Relaxed structures from a DFT study of Bi on Nb's site in LiNbO3 (R3c)

They can include metastable forms and reference structures, such as a clean host or a free molecule. Learned potentials proposed many of the starting structures, and made any amorphous part.

A periodic cell (BiLi16Nb15O48, charge +1, net moment 1 μB), relaxed in HSE06 with forces of up to 0.26 eV/Å left:
80
Lattice="-5.1376 -8.8986 0 -10.2753 0 0 -5.1376 -2.9662 -9.2559" pbc="T T T"
Nb -17.942 -10.365 -8.561
Nb -12.87 -10.367 -8.557
Nb -15.427 -6.011 -8.578
Nb -10.273 -5.912 -8.552
O -14.482 -10.6 -7.665
O -9.384 -10.514 -7.657
O -17.352 -8.857 -7.657
O -14.397 -7.276 -7.672
O -9.231 -7.21 -7.681
O -11.892 -6.2 -7.656
O -14.643 -4.465 -7.749
O -9.662 -4.398 -7.661
O -6.734 -2.873 -7.708
O -11.857 -2.779 -7.665
O -12.179 -8.921 -7.629
O -6.738 -6.143 -7.643
Li -10.232 -8.765 -7.045
Li -15.426 -8.916 -6.918
Li -12.736 -4.497 -6.949
Li -7.752 -4.492 -6.923
Bi -5.092 -3.07 -6.417
Nb -12.864 -7.433 -6.224
Nb -7.737 -7.416 -6.205
Nb -10.281 -2.963 -6.213
O -8.761 -8.738 -5.362
O -11.274 -4.287 -5.359
O -16.053 -10.338 -5.347
O -13.873 -8.729 -5.348
O -11.209 -7.723 -5.345
O -16.372 -7.637 -5.337
O -13.459 -5.921 -5.343
O -8.364 -5.9 -5.339
O -6.173 -4.392 -5.341
O -13.674 -3.154 -5.324
O -8.655 -3.177 -5.333
O -11.118 -10.357 -5.228
Li -7.718 -10.368 -4.652
Li -5.145 -5.954 -4.612
Li -10.277 -5.892 -4.638
Li -7.87 -1.469 -4.565
Nb -15.438 -8.881 -3.912
Nb -12.849 -4.425 -3.909
Nb -7.68 -4.421 -3.913
Nb -10.257 -8.818 -3.843
O -7.053 -2.878 -3.064
O -4.168 -1.309 -3.058
O -11.887 -9.054 -2.982
O -6.793 -9.117 -3.036
O -14.802 -7.366 -3.033
O -9.589 -7.326 -2.992
O -11.813 -5.751 -3.035
O -6.717 -5.738 -3.011
O -4.196 -4.673 -3.03
O -9.326 -4.646 -3.01
O -12.203 -2.926 -3.014
O -9.268 -1.286 -3.039
Li -10.259 -2.938 -2.358
Li -12.866 -7.38 -2.326
Li -7.666 -7.4 -2.305
Li -5.134 -2.964 -2.309
Nb -10.27 -5.902 -1.616
Nb -5.149 -5.921 -1.596
Nb -7.707 -1.465 -1.592
Nb -2.566 -1.477 -1.597
O -8.352 -8.852 -0.731
O -13.482 -8.843 -0.723
O -11.281 -7.206 -0.704
O -6.16 -7.239 -0.738
O -13.791 -6.146 -0.71
O -8.655 -6.133 -0.681
O -10.921 -4.387 -0.713
O -5.774 -4.397 -0.723
O -8.704 -2.797 -0.749
O -3.585 -2.785 -0.73
O -11.218 -1.699 -0.722
O -6.08 -1.689 -0.7
Li -15.421 -8.891 -0.174
Li -7.678 -4.424 -0.023
Li -2.61 -4.445 -0.012
Li -5.133 0 -0.002

A periodic cell (BiLi16Nb15O48), relaxed in HSE06 with forces of up to 0.20 eV/Å left:
80
Lattice="-5.1376 -8.8986 0 -10.2753 0 0 -5.1376 -2.9662 -9.2559" pbc="T T T"
Nb -17.945 -10.37 -8.565
Nb -12.874 -10.352 -8.565
Nb -15.422 -5.973 -8.566
Nb -10.272 -5.931 -8.54
O -14.484 -10.592 -7.672
O -9.356 -10.536 -7.7
O -17.339 -8.859 -7.67
O -12.218 -8.865 -7.67
O -14.418 -7.25 -7.666
O -9.273 -7.241 -7.661
O -11.911 -6.154 -7.665
O -6.767 -6.15 -7.676
O -14.726 -4.424 -7.704
O -9.645 -4.411 -7.66
O -11.843 -2.781 -7.671
O -6.744 -2.831 -7.699
Li -15.413 -8.902 -6.941
Li -10.295 -8.877 -6.934
Li -12.804 -4.461 -6.935
Li -7.709 -4.49 -6.945
Bi -5.131 -2.964 -6.298
Nb -12.843 -7.401 -6.214
Nb -7.721 -7.419 -6.216
Nb -10.265 -2.973 -6.212
O -13.488 -5.889 -5.353
O -16.036 -10.343 -5.35
O -10.999 -10.231 -5.342
O -13.853 -8.715 -5.35
O -8.707 -8.734 -5.346
O -16.358 -7.636 -5.341
O -11.22 -7.6 -5.336
O -8.362 -5.913 -5.348
O -6.195 -4.413 -5.343
O -11.249 -4.285 -5.346
O -13.632 -3.152 -5.336
O -8.635 -3.166 -5.337
Li -17.965 -10.369 -4.63
Li -12.864 -10.365 -4.636
Li -15.422 -5.954 -4.632
Li -10.274 -5.931 -4.628
Nb -15.412 -8.897 -3.917
Nb -10.288 -8.92 -3.912
Nb -12.857 -4.428 -3.913
Nb -7.684 -4.445 -3.911
O -11.912 -9.099 -3.01
O -6.773 -9.125 -3.04
O -14.787 -7.377 -3.036
O -9.642 -7.38 -3.032
O -11.842 -5.755 -3.033
O -6.718 -5.766 -3.009
O -9.34 -4.669 -3.04
O -4.21 -4.656 -3.038
O -12.198 -2.937 -3.007
O -7.06 -2.932 -3.029
O -9.27 -1.305 -3.035
O -4.146 -1.321 -3.035
Li -12.851 -7.406 -2.332
Li -7.709 -7.426 -2.335
Li -10.264 -2.967 -2.337
Li -5.136 -2.968 -2.306
Nb -10.277 -5.931 -1.641
Nb -5.143 -5.932 -1.599
Nb -7.705 -1.474 -1.599
Nb -2.569 -1.484 -1.598
O -13.478 -8.858 -0.722
O -8.347 -8.863 -0.732
O -11.28 -7.232 -0.728
O -6.144 -7.244 -0.726
O -8.65 -6.151 -0.722
O -13.782 -6.14 -0.726
O -10.896 -4.413 -0.726
O -5.771 -4.411 -0.718
O -8.706 -2.792 -0.73
O -3.576 -2.793 -0.718
O -11.214 -1.697 -0.72
O -6.077 -1.696 -0.709
Li -15.409 -8.895 -0.061
Li -10.272 -8.899 -0.016
Li -12.848 -4.449 -0.019
Li -7.704 -4.441 -0.018

A periodic cell (BiLi16Nb15O48, charge -1, net moment 1 μB), relaxed in HSE06 with forces of up to 0.11 eV/Å left:
80
Lattice="-5.1376 -8.8986 0 -10.2753 0 0 -5.1376 -2.9662 -9.2559" pbc="T T T"
Nb -17.948 -10.353 -8.566
Nb -12.884 -10.345 -8.568
Nb -15.419 -5.969 -8.567
Nb -10.276 -5.922 -8.541
O -9.343 -10.475 -7.76
O -14.69 -4.457 -7.768
O -6.797 -2.834 -7.77
O -14.502 -10.571 -7.678
O -17.325 -8.843 -7.677
O -12.221 -8.844 -7.675
O -14.422 -7.261 -7.673
O -9.283 -7.24 -7.667
O -6.779 -6.151 -7.68
O -11.917 -6.134 -7.671
O -9.636 -4.404 -7.668
O -11.835 -2.779 -7.674
Li -15.416 -8.894 -6.95
Li -10.308 -8.882 -6.941
Li -7.703 -4.474 -6.947
Li -12.82 -4.426 -6.947
Nb -12.841 -7.387 -6.22
Nb -7.732 -7.409 -6.221
Nb -10.267 -2.975 -6.22
Bi -5.14 -2.961 -6.24
O -8.706 -8.741 -5.358
O -13.506 -5.877 -5.36
O -8.626 -3.153 -5.353
O -16.031 -10.339 -5.345
O -11.051 -10.117 -5.322
O -13.857 -8.701 -5.345
O -16.366 -7.634 -5.339
O -11.228 -7.543 -5.333
O -8.407 -5.933 -5.341
O -6.263 -4.503 -5.326
O -11.206 -4.3 -5.339
O -13.518 -3.155 -5.322
Li -17.948 -10.352 -4.638
Li -12.88 -10.346 -4.638
Li -15.421 -5.965 -4.636
Li -10.277 -5.927 -4.601
Nb -15.415 -8.888 -3.925
Nb -10.307 -8.925 -3.918
Nb -12.863 -4.396 -3.918
Nb -7.664 -4.443 -3.919
O -9.643 -7.358 -3.058
O -11.838 -5.755 -3.054
O -9.351 -4.66 -3.059
O -4.223 -4.636 -3.053
O -4.151 -1.328 -3.05
O -11.917 -9.073 -2.976
O -6.778 -9.12 -3.048
O -14.791 -7.362 -3.046
O -6.733 -5.767 -2.976
O -12.184 -2.934 -2.975
O -7.049 -2.916 -3.047
O -9.268 -1.297 -3.043
Li -12.837 -7.375 -2.33
Li -7.742 -7.41 -2.329
Li -10.254 -2.986 -2.331
Li -5.139 -2.96 -2.29
Nb -10.282 -5.928 -1.672
Nb -5.146 -5.929 -1.6
Nb -7.714 -1.466 -1.599
Nb -2.568 -1.472 -1.597
O -8.373 -8.842 -0.765
O -11.284 -7.23 -0.752
O -13.762 -6.121 -0.761
O -8.647 -6.147 -0.751
O -10.901 -4.401 -0.754
O -8.708 -2.811 -0.764
O -13.488 -8.861 -0.72
O -6.132 -7.237 -0.727
O -5.768 -4.4 -0.719
O -3.582 -2.782 -0.72
O -11.222 -1.677 -0.719
O -6.079 -1.694 -0.712
Li -10.288 -8.88 -0.024
Li -5.149 -8.891 -0.013
Li -7.71 -4.451 -0.028
Li -12.834 -4.439 -0.027

A periodic cell (BiLi16Nb15O48, charge -2), relaxed in HSE06 with forces of up to 0.15 eV/Å left:
80
Lattice="-5.1376 -8.8986 0 -10.2753 0 0 -5.1376 -2.9662 -9.2559" pbc="T T T"
Li -10.289 -11.855 -9.241
Nb -17.944 -10.346 -8.572
Nb -12.895 -10.345 -8.572
Nb -15.414 -5.977 -8.571
Nb -10.277 -5.923 -8.537
O -9.329 -10.427 -7.812
O -14.658 -4.493 -7.815
O -6.843 -2.844 -7.822
O -14.514 -10.562 -7.678
O -17.313 -8.836 -7.679
O -12.222 -8.836 -7.673
O -14.423 -7.276 -7.674
O -9.289 -7.248 -7.67
O -6.785 -6.155 -7.678
O -11.92 -6.125 -7.674
O -9.627 -4.405 -7.672
O -11.828 -2.783 -7.671
Li -15.417 -8.894 -6.949
Li -10.318 -8.89 -6.94
Li -7.694 -4.477 -6.947
Li -12.822 -4.42 -6.945
Nb -12.835 -7.38 -6.216
Nb -7.74 -7.407 -6.217
Nb -10.267 -2.983 -6.217
Bi -5.141 -2.962 -6.207
O -8.701 -8.755 -5.363
O -13.52 -5.874 -5.366
O -8.618 -3.144 -5.36
O -16.024 -10.341 -5.336
O -11.089 -10.023 -5.297
O -13.857 -8.695 -5.335
O -16.371 -7.64 -5.33
O -11.23 -7.491 -5.33
O -8.45 -5.961 -5.338
O -6.322 -4.583 -5.301
O -11.162 -4.324 -5.337
O -13.422 -3.167 -5.294
Li -17.936 -10.352 -4.626
Li -12.885 -10.335 -4.628
Li -15.428 -5.975 -4.625
Li -10.275 -5.925 -4.575
Nb -15.416 -8.888 -3.925
Nb -10.326 -8.937 -3.924
Nb -7.642 -4.453 -3.929
Nb -12.864 -4.372 -3.925
O -9.643 -7.349 -3.068
O -11.832 -5.761 -3.062
O -9.356 -4.664 -3.067
O -4.234 -4.627 -3.062
O -7.034 -2.908 -3.059
O -4.152 -1.343 -3.058
O -6.779 -9.117 -3.046
O -14.788 -7.362 -3.045
O -9.27 -1.299 -3.041
O -11.922 -9.059 -2.94
O -6.741 -5.776 -2.942
O -12.17 -2.936 -2.941
Li -12.829 -7.361 -2.324
Li -7.757 -7.408 -2.324
Li -10.243 -3.002 -2.326
Li -5.138 -2.96 -2.291
Nb -10.283 -5.928 -1.703
Nb -5.145 -5.927 -1.6
Nb -7.714 -1.469 -1.598
Nb -2.57 -1.472 -1.595
O -8.393 -8.838 -0.787
O -11.284 -7.23 -0.764
O -13.747 -6.107 -0.784
O -8.647 -6.149 -0.763
O -10.9 -4.401 -0.766
O -8.701 -2.831 -0.785
O -13.493 -8.871 -0.717
O -6.122 -7.235 -0.725
O -5.767 -4.397 -0.714
O -3.583 -2.783 -0.714
O -11.226 -1.668 -0.716
O -6.078 -1.696 -0.708
Li -10.297 -8.87 -0.025
Li -7.714 -4.466 -0.028
Li -12.82 -4.438 -0.028

A periodic cell (BiLi16Nb15O48, charge +1, net moment 1 μB), relaxed in HSE06 with forces of up to 0.19 eV/Å left:
80
Lattice="-5.1376 -8.8986 0 -10.2753 0 0 -5.1376 -2.9662 -9.2559" pbc="T T T"
Nb -17.94 -10.366 -8.566
Nb -12.867 -10.365 -8.558
Nb -15.423 -6.008 -8.585
Nb -10.27 -5.906 -8.557
O -14.644 -4.458 -7.757
O -14.479 -10.597 -7.667
O -9.381 -10.528 -7.664
O -17.35 -8.861 -7.658
O -14.397 -7.271 -7.676
O -9.233 -7.211 -7.684
O -11.889 -6.193 -7.658
O -6.736 -6.144 -7.65
O -9.653 -4.398 -7.662
O -6.724 -2.866 -7.701
O -11.853 -2.781 -7.669
O -12.178 -8.912 -7.634
Li -10.228 -8.772 -7.104
Li -15.421 -8.913 -6.933
Li -12.746 -4.488 -6.947
Li -7.741 -4.49 -6.933
Bi -5.092 -3.069 -6.398
Nb -12.855 -7.428 -6.222
Nb -7.731 -7.417 -6.211
Nb -10.276 -2.963 -6.212
O -13.874 -8.723 -5.353
O -8.759 -8.736 -5.364
O -6.172 -4.407 -5.352
O -11.266 -4.288 -5.355
O -16.05 -10.342 -5.346
O -11.21 -7.696 -5.337
O -16.37 -7.638 -5.336
O -13.466 -5.913 -5.349
O -8.362 -5.906 -5.339
O -13.659 -3.155 -5.336
O -8.651 -3.179 -5.336
O -11.122 -10.335 -5.228
Li -7.716 -10.369 -4.651
Li -10.283 -5.9 -4.652
Li -15.414 -5.954 -4.623
Li -7.875 -1.474 -4.583
Nb -15.434 -8.88 -3.913
Nb -10.253 -8.819 -3.851
Nb -12.846 -4.43 -3.908
Nb -7.682 -4.431 -3.914
O -7.048 -2.894 -3.063
O -4.158 -1.31 -3.059
O -11.887 -9.061 -2.987
O -6.788 -9.118 -3.036
O -14.795 -7.368 -3.035
O -9.578 -7.337 -2.989
O -11.816 -5.757 -3.037
O -6.716 -5.748 -3.009
O -9.326 -4.65 -3.018
O -4.196 -4.668 -3.035
O -12.2 -2.932 -3.014
O -9.268 -1.286 -3.037
Li -10.261 -2.94 -2.359
Li -12.86 -7.389 -2.333
Li -7.662 -7.406 -2.299
Li -5.128 -2.962 -2.324
Nb -10.269 -5.904 -1.614
Nb -5.145 -5.919 -1.599
Nb -7.705 -1.468 -1.603
Nb -2.566 -1.481 -1.603
O -8.704 -2.799 -0.754
O -8.345 -8.854 -0.729
O -13.477 -8.847 -0.723
O -11.278 -7.214 -0.711
O -6.153 -7.239 -0.733
O -13.79 -6.143 -0.708
O -8.65 -6.134 -0.682
O -10.925 -4.396 -0.72
O -5.771 -4.403 -0.72
O -3.584 -2.787 -0.735
O -11.216 -1.703 -0.72
O -6.077 -1.691 -0.703
Li -15.42 -8.896 -0.156
Li -10.267 -8.893 -0.014
Li -7.682 -4.426 -0.024
Li -2.607 -4.442 -0.015

A periodic cell (BiLi16Nb15O48, charge +4), relaxed in DD-RSH-CAM with forces of up to 0.27 eV/Å left:
80
Lattice="-5.1376 -8.8986 0 -10.2753 0 0 -5.1376 -2.9662 -9.2559" pbc="T T T"
Li -12.812 -7.411 -9.244
Li -7.736 -7.359 -9.186
O -9.71 -9.726 -8.891
Nb -17.617 -10.49 -8.772
Nb -15.434 -6.014 -8.57
Nb -10.305 -5.95 -8.553
Nb -12.905 -10.388 -8.487
O -17.485 -9.012 -7.699
O -12.249 -8.875 -7.673
O -9.267 -7.208 -7.671
O -11.911 -6.189 -7.672
O -6.756 -6.231 -7.681
O -14.792 -4.367 -7.712
O -9.677 -4.409 -7.694
O -14.468 -10.631 -7.624
O -14.412 -7.227 -7.645
O -11.84 -2.856 -7.613
O -6.679 -2.816 -7.637
Li -7.804 -4.601 -7.092
Li -12.887 -4.506 -6.997
Li -15.432 -8.885 -6.876
Li -10.402 -8.714 -6.869
Nb -7.771 -7.479 -6.23
Nb -12.864 -7.422 -6.232
Bi -5.236 -3.148 -6.173
Nb -10.316 -3.024 -6.237
O -10.961 -10.31 -5.387
O -8.775 -8.776 -5.378
O -16.395 -7.754 -5.403
O -11.25 -7.671 -5.352
O -8.623 -3.255 -5.352
O -13.677 -3.179 -5.389
O -15.993 -10.426 -5.343
O -13.881 -8.7 -5.346
O -8.378 -5.99 -5.331
O -13.467 -5.9 -5.34
O -11.245 -4.338 -5.286
O -6.201 -4.585 -5.237
Li -15.381 -6.153 -4.935
Li -17.999 -10.393 -4.7
Li -12.869 -10.309 -4.662
Li -10.254 -6.077 -4.721
Nb -12.741 -4.47 -3.962
Nb -7.768 -4.39 -4.024
Nb -10.296 -8.958 -3.929
Nb -15.428 -8.918 -3.927
O -11.924 -9.185 -3.057
O -6.77 -9.163 -3.065
O -9.715 -7.389 -3.052
O -14.849 -7.346 -3.083
O -9.377 -4.698 -3.028
O -4.225 -4.64 -3.019
O -12.228 -2.961 -3.037
O -7.112 -3.003 -3.045
O -9.264 -1.278 -3.02
O -4.131 -1.28 -3.002
O -11.905 -5.763 -2.949
O -6.841 -5.847 -2.934
Li -12.883 -7.496 -2.723
Li -7.859 -7.587 -2.505
Li -10.275 -2.898 -2.334
Li -5.119 -2.828 -2.263
Nb -5.285 -5.723 -1.975
Nb -10.127 -5.867 -1.697
Nb -7.717 -1.507 -1.605
Nb -2.533 -1.52 -1.629
O -5.76 -4.425 -0.764
O -11.196 -1.812 -0.759
O -6.087 -1.735 -0.75
O -13.447 -8.873 -0.663
O -8.123 -8.804 -0.736
O -11.126 -7.332 -0.697
O -8.581 -6.211 -0.731
O -10.861 -4.504 -0.673
O -8.717 -2.788 -0.728
O -3.592 -2.73 -0.723
O -13.928 -6.206 -0.557
O -5.619 -7.235 -0.435
Li -10.253 -0.249 -0.15
Li -4.922 -0.196 -0.155

A periodic cell (BiLi16Nb15O48, charge +3, net moment 1 μB), relaxed in DD-RSH-CAM with forces of up to 0.25 eV/Å left:
80
Lattice="-5.1376 -8.8986 0 -10.2753 0 0 -5.1376 -2.9662 -9.2559" pbc="T T T"
Li -7.926 -7.494 -9.222
Li -12.807 -7.375 -9.199
Li -10.127 -3.072 -9.239
Nb -17.643 -10.371 -8.782
Nb -15.587 -6.248 -8.829
Nb -12.798 -10.359 -8.493
Nb -10.29 -5.914 -8.528
O -19.5 -11.14 -7.872
O -14.409 -3.53 -7.795
O -17.408 -8.922 -7.695
O -9.268 -7.218 -7.656
O -14.412 -7.125 -7.697
O -6.749 -6.17 -7.667
O -11.756 -2.765 -7.697
O -14.41 -10.614 -7.643
O -12.24 -8.838 -7.649
O -11.902 -6.141 -7.639
O -9.651 -4.414 -7.65
O -6.683 -2.813 -7.505
Li -7.753 -4.54 -6.984
Li -15.392 -8.905 -6.873
Li -10.416 -8.608 -6.775
Li -12.626 -4.373 -6.846
Nb -7.751 -7.424 -6.218
Nb -12.892 -7.329 -6.211
Nb -10.236 -2.956 -6.212
Bi -5.351 -2.957 -5.956
O -8.785 -8.74 -5.392
O -13.903 -8.637 -5.363
O -13.509 -5.812 -5.352
O -16.003 -10.342 -5.346
O -11.09 -10.112 -5.326
O -16.41 -7.684 -5.34
O -11.277 -7.558 -5.323
O -8.385 -5.946 -5.305
O -6.22 -4.572 -5.289
O -11.309 -4.219 -5.342
O -8.635 -3.224 -5.316
O -13.773 -3.103 -5.288
Li -10.341 -5.897 -4.832
Li -17.959 -10.361 -4.665
Li -12.965 -10.283 -4.609
Li -15.395 -6.038 -4.608
Nb -15.438 -8.891 -3.937
Nb -10.284 -8.917 -3.895
Nb -12.851 -4.469 -3.852
Nb -7.697 -4.501 -3.88
O -7.065 -2.96 -3.064
O -9.24 -1.27 -3.063
O -6.747 -9.175 -3
O -11.872 -9.11 -3.012
O -14.852 -7.379 -3.024
O -9.566 -7.352 -3.03
O -11.841 -5.777 -3.028
O -4.201 -4.701 -2.976
O -9.386 -4.631 -2.981
O -12.223 -2.948 -2.996
O -4.149 -1.277 -3.015
O -6.767 -5.766 -2.927
Li -10.281 -2.867 -2.611
Li -12.907 -7.481 -2.494
Li -7.585 -7.511 -2.28
Li -5.125 -2.997 -2.223
Nb -10.091 -6.001 -1.791
Nb -5.14 -5.931 -1.562
Nb -7.69 -1.523 -1.618
Nb -2.58 -1.512 -1.581
O -13.379 -8.845 -0.842
O -11.135 -7.312 -0.767
O -8.26 -8.884 -0.685
O -6.136 -7.263 -0.681
O -13.808 -6.241 -0.652
O -8.644 -6.157 -0.689
O -11.026 -4.576 -0.69
O -5.746 -4.435 -0.678
O -3.591 -2.786 -0.712
O -8.775 -2.741 -0.695
O -6.08 -1.76 -0.722
O -11.203 -1.737 -0.674
Li -15.381 -8.918 -0.644

A periodic cell (BiLi16Nb15O48, charge +2), relaxed in DD-RSH-CAM with forces of up to 0.14 eV/Å left:
80
Lattice="-5.1376 -8.8986 0 -10.2753 0 0 -5.1376 -2.9662 -9.2559" pbc="T T T"
Li -7.896 -7.492 -9.239
Li -12.819 -7.379 -9.226
Li -10.17 -3.04 -9.237
Nb -15.566 -6.175 -8.808
Nb -17.733 -10.417 -8.719
Nb -12.828 -10.352 -8.494
Nb -10.289 -5.903 -8.528
O -19.534 -11.218 -7.911
O -14.44 -3.789 -7.754
O -17.451 -8.936 -7.674
O -12.258 -8.822 -7.652
O -9.269 -7.212 -7.659
O -14.402 -7.079 -7.685
O -6.75 -6.162 -7.663
O -9.64 -4.408 -7.651
O -11.744 -2.787 -7.688
O -14.442 -10.597 -7.64
O -11.892 -6.132 -7.633
O -6.728 -2.797 -7.545
Li -7.739 -4.504 -6.96
Li -15.409 -8.908 -6.881
Li -12.723 -4.344 -6.866
Li -10.421 -8.625 -6.794
Nb -7.745 -7.41 -6.22
Nb -12.894 -7.317 -6.209
Nb -10.249 -2.967 -6.202
Bi -5.227 -2.978 -6.102
O -11.006 -10.154 -5.371
O -8.767 -8.72 -5.376
O -13.897 -8.637 -5.368
O -16.402 -7.68 -5.354
O -16.008 -10.344 -5.343
O -11.27 -7.571 -5.329
O -8.374 -5.928 -5.315
O -13.507 -5.812 -5.335
O -6.196 -4.504 -5.31
O -11.29 -4.232 -5.329
O -8.632 -3.213 -5.32
O -13.721 -3.096 -5.221
Li -10.333 -5.901 -4.777
Li -17.947 -10.343 -4.655
Li -12.916 -10.309 -4.663
Li -15.41 -6.011 -4.608
Nb -15.427 -8.89 -3.923
Nb -10.282 -8.932 -3.919
Nb -7.681 -4.477 -3.904
Nb -12.861 -4.432 -3.851
O -11.882 -9.132 -3.05
O -7.058 -2.953 -3.058
O -9.239 -1.283 -3.08
O -6.759 -9.157 -3.021
O -14.84 -7.368 -3.032
O -9.602 -7.364 -3.026
O -11.839 -5.759 -3.018
O -6.748 -5.759 -2.961
O -9.364 -4.66 -2.999
O -4.194 -4.686 -2.966
O -12.202 -2.94 -2.965
O -4.14 -1.275 -3.012
Li -10.258 -2.891 -2.556
Li -12.893 -7.469 -2.456
Li -7.615 -7.482 -2.293
Li -5.125 -2.991 -2.242
Nb -10.146 -6.009 -1.779
Nb -5.156 -5.937 -1.56
Nb -7.692 -1.519 -1.63
Nb -2.576 -1.482 -1.578
O -13.377 -8.85 -0.862
O -8.289 -8.863 -0.691
O -11.212 -7.276 -0.741
O -6.172 -7.241 -0.688
O -8.678 -6.153 -0.691
O -10.993 -4.511 -0.686
O -5.753 -4.423 -0.686
O -8.766 -2.767 -0.743
O -3.582 -2.77 -0.712
O -11.203 -1.698 -0.675
O -6.079 -1.746 -0.722
O -13.84 -6.236 -0.644
Li -15.379 -8.893 -0.264

A periodic cell (BiLi16Nb15O48, charge +1, net moment 1 μB), relaxed in DD-RSH-CAM with forces of up to 0.13 eV/Å left:
80
Lattice="-5.1376 -8.8986 0 -10.2753 0 0 -5.1376 -2.9662 -9.2559" pbc="T T T"
Nb -17.945 -10.365 -8.563
Nb -12.869 -10.363 -8.558
Nb -15.426 -6.017 -8.576
Nb -10.272 -5.91 -8.556
O -14.464 -10.617 -7.665
O -17.379 -8.864 -7.658
O -14.39 -7.257 -7.671
O -9.229 -7.192 -7.68
O -11.878 -6.213 -7.657
O -14.664 -4.468 -7.746
O -9.681 -4.402 -7.66
O -11.848 -2.758 -7.666
O -6.717 -2.846 -7.696
O -9.369 -10.543 -7.647
O -12.196 -8.92 -7.627
O -6.727 -6.16 -7.644
Li -10.225 -8.763 -7.063
Li -12.734 -4.499 -6.954
Li -15.426 -8.915 -6.922
Li -7.749 -4.491 -6.927
Bi -5.092 -3.085 -6.416
Nb -12.855 -7.429 -6.218
Nb -7.736 -7.415 -6.208
Nb -10.278 -2.963 -6.213
O -8.775 -8.714 -5.363
O -11.28 -4.265 -5.356
O -16.032 -10.342 -5.348
O -13.879 -8.707 -5.349
O -16.387 -7.656 -5.335
O -11.221 -7.721 -5.339
O -13.441 -5.919 -5.344
O -8.346 -5.908 -5.338
O -6.181 -4.372 -5.34
O -13.697 -3.171 -5.322
O -8.668 -3.197 -5.332
O -11.098 -10.369 -5.23
Li -7.726 -10.373 -4.66
Li -10.278 -5.883 -4.641
Li -5.152 -5.949 -4.621
Li -7.87 -1.472 -4.575
Nb -15.436 -8.882 -3.914
Nb -12.853 -4.425 -3.908
Nb -7.681 -4.424 -3.909
Nb -10.259 -8.808 -3.841
O -7.076 -2.891 -3.057
O -4.162 -1.28 -3.057
O -11.876 -9.07 -2.982
O -6.776 -9.136 -3.034
O -14.824 -7.371 -3.035
O -9.605 -7.33 -2.983
O -11.806 -5.726 -3.029
O -6.707 -5.722 -3.008
O -9.314 -4.665 -3.011
O -4.184 -4.688 -3.028
O -12.229 -2.93 -3.014
O -9.259 -1.266 -3.04
Li -10.26 -2.939 -2.362
Li -12.866 -7.381 -2.329
Li -7.661 -7.401 -2.304
Li -5.133 -2.96 -2.311
Nb -10.268 -5.902 -1.613
Nb -5.148 -5.92 -1.598
Nb -7.71 -1.467 -1.593
Nb -2.565 -1.478 -1.598
O -8.325 -8.856 -0.728
O -13.465 -8.849 -0.718
O -11.289 -7.185 -0.704
O -6.163 -7.22 -0.733
O -13.806 -6.165 -0.71
O -8.665 -6.149 -0.678
O -10.901 -4.389 -0.711
O -5.752 -4.403 -0.719
O -8.714 -2.775 -0.746
O -3.595 -2.764 -0.732
O -11.232 -1.714 -0.718
O -6.095 -1.706 -0.701
Li -15.423 -8.896 -0.184
Li -10.266 -8.899 -0.008
Li -7.676 -4.419 -0.026
Li -2.616 -4.445 -0.017

A periodic cell (BiLi16Nb15O48), relaxed in DD-RSH-CAM with forces of up to 0.13 eV/Å left:
80
Lattice="-5.1376 -8.8986 0 -10.2753 0 0 -5.1376 -2.9662 -9.2559" pbc="T T T"
Nb -17.942 -10.371 -8.564
Nb -12.87 -10.351 -8.565
Nb -15.424 -5.97 -8.564
Nb -10.273 -5.93 -8.539
O -14.469 -10.607 -7.673
O -9.344 -10.564 -7.689
O -17.36 -8.864 -7.671
O -12.237 -8.87 -7.668
O -14.412 -7.228 -7.668
O -9.266 -7.222 -7.658
O -11.898 -6.168 -7.662
O -6.753 -6.165 -7.673
O -14.753 -4.42 -7.692
O -9.664 -4.414 -7.658
O -11.837 -2.763 -7.669
O -6.728 -2.809 -7.692
Li -15.413 -8.902 -6.946
Li -10.294 -8.879 -6.936
Li -12.807 -4.458 -6.936
Li -7.708 -4.487 -6.944
Bi -5.139 -2.968 -6.31
Nb -12.842 -7.402 -6.216
Nb -7.721 -7.418 -6.215
Nb -10.265 -2.974 -6.214
O -16.017 -10.347 -5.35
O -10.967 -10.245 -5.333
O -13.859 -8.698 -5.349
O -8.712 -8.715 -5.345
O -16.37 -7.651 -5.342
O -11.233 -7.614 -5.334
O -13.467 -5.895 -5.348
O -8.344 -5.916 -5.345
O -6.197 -4.379 -5.335
O -11.256 -4.267 -5.344
O -13.664 -3.173 -5.329
O -8.651 -3.182 -5.336
Li -17.969 -10.378 -4.642
Li -12.854 -10.365 -4.648
Li -10.274 -5.931 -4.633
Li -5.151 -5.946 -4.642
Nb -15.413 -8.897 -3.919
Nb -10.288 -8.925 -3.914
Nb -12.863 -4.422 -3.916
Nb -7.674 -4.442 -3.916
O -11.9 -9.118 -3.007
O -6.76 -9.142 -3.04
O -14.808 -7.379 -3.036
O -9.666 -7.385 -3.031
O -11.835 -5.731 -3.032
O -6.709 -5.746 -3.007
O -9.322 -4.686 -3.038
O -4.195 -4.674 -3.03
O -12.219 -2.939 -3.005
O -7.083 -2.934 -3.023
O -9.261 -1.284 -3.035
O -4.137 -1.3 -3.028
Li -12.849 -7.405 -2.341
Li -7.71 -7.425 -2.344
Li -10.264 -2.967 -2.346
Li -5.136 -2.968 -2.311
Nb -10.276 -5.933 -1.646
Nb -5.146 -5.931 -1.598
Nb -7.706 -1.476 -1.597
Nb -2.568 -1.483 -1.598
O -13.459 -8.86 -0.719
O -8.325 -8.863 -0.729
O -11.291 -7.212 -0.726
O -6.149 -7.225 -0.724
O -13.794 -6.16 -0.724
O -8.663 -6.171 -0.72
O -10.873 -4.414 -0.724
O -5.749 -4.414 -0.715
O -8.717 -2.774 -0.728
O -3.583 -2.772 -0.716
O -11.227 -1.713 -0.718
O -6.091 -1.713 -0.707
Li -15.411 -8.896 -0.076
Li -10.271 -8.901 -0.022
Li -12.85 -4.449 -0.025
Li -7.701 -4.439 -0.025
